formula	symmetry	system	functional	remark	result	observed
Sn₄PtS₉Se	Cm	-	r2SCAN+D3(BJ)+SOC	-	mean atomic volume 22.6 Å^3/atom	-
PtAl₄Si	R3̄m	neutral point defect Al(Si), 24-atom cell	DFT-LDA	doubtful	density of states N(E) averaged over approximately E_F ± 0.4 eV 0.335 states/eV per atom	-
NaAgF₄	I4/mcm	-	r2SCAN meta-GGA	-	lattice parameter a 5.473 angstrom; lattice parameter c 10.42 angstrom	a = 5.54, c = 10.56 Å (diffraction)
Hf₃Zr₃MnSn₂	P6̄2m	-	r2SCAN meta-GGA	-	density of states N(E) averaged over approximately E_F ± 0.4 eV 0.931 states/eV per atom	-